Simulation summary

We ran rev-vdW-DF2 on TiSn2S3Se3 in Cm, #8 and found that its volume is 23.6 Å³/atom. We ran r2SCAN on MgCd in Pm-3m, #221 and found that its volume is 20.9 Å³/atom. As measured, MgCd (Pmma) has a volume of 21.31 Å³/atom (diffraction). When PbSnSbCl in Amm2, #38 is calculated with LDA, the volume is 28.8 Å³/atom. We ran PBEsol on HfZrTi2NbN5 in Imm2, #44 (+1% [010] uniaxial strain) and found that its volume is 10.6 Å³/atom. We ran PBE+D3(BJ) on BaMg2P2 in P-3m1, #164 and found that its volume is 24.4 Å³/atom. We ran r2SCAN on NiAs-type CrSb (AFM, alternating (0001) planes) and found that its volume is 20.9 Å³/atom. In experiments on CrSb (P63/mmc), the volume is 19.88 Å³/atom (diffraction). When SnGeN2 in Ima2, #46 (under biaxial strain of +3% in the (010) plane) is calculated with PBE, the volume is 15.0 Å³/atom. We ran LDA on Rb5SeCl3 in P-62m, #189 and found that its volume is 46.4 Å³/atom. We ran PBE on LaBa2NbO6 in Amm2, #38 and found that its volume is 18.4 Å³/atom. Measurements on LaBa2NbO6 (C2/m) find a volume of 15.61 Å³/atom (300 K, diffraction). We ran PBEsol on W6RhPt in P4/mmm and found that its volume is 15.3 Å³/atom. When TaVN2 in P-6m2, #187 (under biaxial strain of -2% in the (0001) plane) is calculated with PBEsol, the volume is 9.3 Å³/atom. We ran PBE on C15 CaPd2 in Fd-3m, #227 and found that its volume is 19.5 Å³/atom. We ran LDA on willemite-II Si3N4 in I-43d, #220 (+2% [111] uniaxial strain) and found that its volume is 9.6 Å³/atom. Experiment gives unstrained Si3N4 (P63/m) a volume of 10.40 Å³/atom (295 K, diffraction). When VSe in Fm-3m, #225 (NaCl-type starting structure) is calculated with PBEsol (remark: not the ground state), the volume is 17.7 Å³/atom. Experimentally, VSe (P63/mmc) has a volume of 16.59 Å³/atom (diffraction). When Sr2TaO2S2 in Imm2, #44 is calculated with vdW-DF-C09, the volume is 19.3 Å³/atom. When Mg3B5C in Amm2, #38 (under biaxial strain of -2.4% in the (010) plane) is calculated with PBE, the volume is 8.8 Å³/atom. We ran PBEsol on ZrNbN2 in P4/mmm, #123 and found that its volume is 11.1 Å³/atom. When Sc3SnGe in Pm-3m is calculated with PBE, the volume is 25.4 Å³/atom. We ran rev-vdW-DF2 on WReTe4 in P-6m2, #187 (pressurized to 1.5 GPa) and found that its volume is 24.7 Å³/atom. When 2H-ZnS is calculated with PBEsol, the volume is 19.3 Å³/atom. Experiment gives it a volume of 19.81 Å³/atom (diffraction). When MgGe2TiTe5 in P3m1, #156 is calculated with rev-vdW-DF2, the volume is 27.6 Å³/atom. When Ge3C in P3m1, #156 (-1.6% [11-20] uniaxial strain) is calculated with PBEsol, the volume is 16.9 Å³/atom. When MgZnO2 in Pmc21, #26 (+0.8% [100] uniaxial strain) is calculated with r2SCAN, the volume is 11.8 Å³/atom. When KLaHfTiO6 in Pmm2 (+1.2% biaxial strain in the (100) plane) is calculated with MACE-MPA-0 (machine-learned potential), the volume is 13.6 Å³/atom.